Simulation summary

| Compound | Symmetry | System | measured | Method | Remark | Result |
|---|---|---|---|---|---|---|
| Ba$_3$NiO$_4$ | #161 | - | - | HSE06 | - | theoretical direct gap E$_g$^dir 3.65 eV; theoretical E$_{gap}$ with SO coupling 3.54 eV |
| Ca$_3$Te$_2$S | #15 | - | - | r²SCAN+rVV10 | - | κ$_L$ along the highest-κ direction at 300 K (r2SCAN, BTE) 2.51 W/m·K |
| Na3OBr | Pm-3m | - | - | r2SCAN | - | theoretical energy gap 2.61 eV |
| LiCoSbO$_4$ | #74 | - | - | r²SCAN+U+rVV10 | - | ρ 5.27 g/cm³; formation energy ΔE$_{cp}$ relative to the most competing phases 15 meV atom⁻¹ |
| CuZr$_2$S$_4$(310) | #227 | - | - | r²SCAN+rVV10 | - | work function 4.74 eV |
| B2 RuAl | Pm-3m | (100) surface | - | r2SCAN | - | surface energy 2.80 J/m2 |
| Co$_2$O$_3$ | #60 | - | Co2O3 (phase not stated): band gap = 1.8 eV (approximate value) | DD-r²SCANH | - | theoretical energy gap 2.41 eV |
| spinel ZnMn$_2$O$_4$ | - | - | volume = 10.80 Å³/atom (diffraction) | r²SCAN, at 300 K with vibrations | - | r2SCAN volume at 300 K including vibrational effects 10.86 Å³/atom |
| AgCd3InS5 | P1 | - | - | r2SCAN | - | formation energy per atom -0.71 eV atom⁻¹ |
| Al$_2$SbAs | #122 | - | - | perturbation theory (r²SCAN) | - | high-frequency dielectric constant ε$_∞$ used in the AMSET calculation 9.4 |
| Ruddlesden-Popper Ca$_3$Ti$_2$O$_7$ | - | - | - | r2SCAN | - | ω$_{max}$(Γ) without LO-TO splitting 805 cm⁻¹; Raman shift of the strongest line from 120 to 400 cm⁻¹ 125 cm⁻¹; Raman efficiency of the most intense line between 120 and 400 cm⁻¹ 441.6 10⁻⁹ per cm and steradian; peak area of the strongest Raman mode in the 120–400 cm⁻¹ region normalized to the area of the entire spectrum 21 %; total Raman scattering efficiency in the 120–400 cm⁻¹ range (excluding LO modes) 1641.1 10⁻⁹ per cm and steradian |
| RbK2Ag3As2 | R-3m | temperature: 600, bands: hse06, carriers: holes, doping: 19 | - | perturbation theory (r²SCAN) | - | high-frequency dielectric constant ε$_∞$ used in the AMSET calculation 7.3 |
| Sr(IO$_3$)$_2$·H$_2$O | #14 | gap: HSE06, wavelength: 589, thickness: 500 | - | an independent-particle absorption spectrum (r²SCAN, shifted to HSE06's gap) | - | theoretical offset of the absorption edge above E$_g$ 0.04 eV; refractive index at 589 nm 1.84; optical anisotropy Δn (589 nm) 0.080 |
| LiYB12 | Fm-3m | (111) surface | - | r2SCAN | - | surface energy 2.00 J/m2 |
| Cu$_2$HgGeSeS$_3$ | #8 | - | - | r2SCAN | - | electron-phonon coupling strength calculated with r2SCAN at a hole concentration of 0.05 per atom 0.154; ω$_{log}$ (r2SCAN, 0.05 holes/atom) 12.0 meV; r2SCAN-based critical temperature for superconductivity in anisotropic theory under p-type doping of 0.05 holes per atom 0.0 K; superconducting critical temperature T$_c$ at a hole concentration of 0.05 per atom in r2SCAN 0.0 K |
| LiGaGe$_2$Se$_6$ | #9 | - | - | r²SCAN, on the structure from HSEsol, of the electrons alone, at long wavelengths | - | refractive index from the r2SCAN meta-GGA 2.447; birefringence calculated with r²SCAN 0.120 |
| spinel Ni$_2$GeO$_4$ | - | - | - | r²SCAN+U | - | r2SCAN+U BTE phonon MFP at 50% thermal conductivity accumulation at 600 K 66.8 nm; four-phonon scattering fraction for heat-carrying modes at 600 K from the Boltzmann transport equation with r2SCAN+U 7.0 % |
| Sn$_5$SbTe$_4$ | #139 | - | - | optB86b-vdW | - | total magnetic moment per atom 0.00 μ_B/atom |
| Y$_2$AgTe | #166 | temperature: 300 | - | r2SCAN | without scattering by electrons; metallic, and in good metals electrons carry most of the heat; the lattice part leaves out scattering by electrons, so may be too high | κ$_L$ along the highest-κ direction at 300 K (r2SCAN, BTE) 4.15 W/m·K; lattice contribution to the thermal conductivity at 300 K (directional average, single isotope per element, r2SCAN + BTE) 3.59 W/m·K; r2SCAN phonon thermal conductivity in the a direction at 300 K from Boltzmann transport theory 3.30 W/m·K; b-axis κ$_l$ at T = 300 K obtained by solving the BTE with the r²SCAN functional 3.30 W/m·K; lattice thermal conductivity along the c axis at 300 K (BTE, r2SCAN) 4.15 W/m·K |
| La3YSc4O12 | Pm | - | - | HSE06 | - | formation energy per atom -3.67 eV atom⁻¹ |
| Co$_3$Ni$_{13}$ | #229 | - | - | r²SCAN+rVV10 | - | formation energy per atom 0.01 eV atom⁻¹ |
| B-type Sm$_2$O$_3$ | - | - | - | Boltzmann equation in the hybrid HSE06 | - | average phonon linewidth as a percentage of frequency at 300 K from a BTE calculation at the HSE06 level 8.54 % |
| Y$_8$C$_3$N | #166 | - | - | Meep, on r²SCAN+rVV10 | - | wire-grid PER at 365 nm 16.0 dB; wire-grid transmittance T at λ = 365 nm 67 % |
| Ta$_3$GaSi | #65 | - | - | r2SCAN | - | ρ 13.30 g/cm³; formation energy ΔE$_{cp}$ relative to the most competing phases 22 meV atom⁻¹; atomisation energy per atom 6.80 eV atom⁻¹; DOS at E$_F$ 0.29 per eV per atom |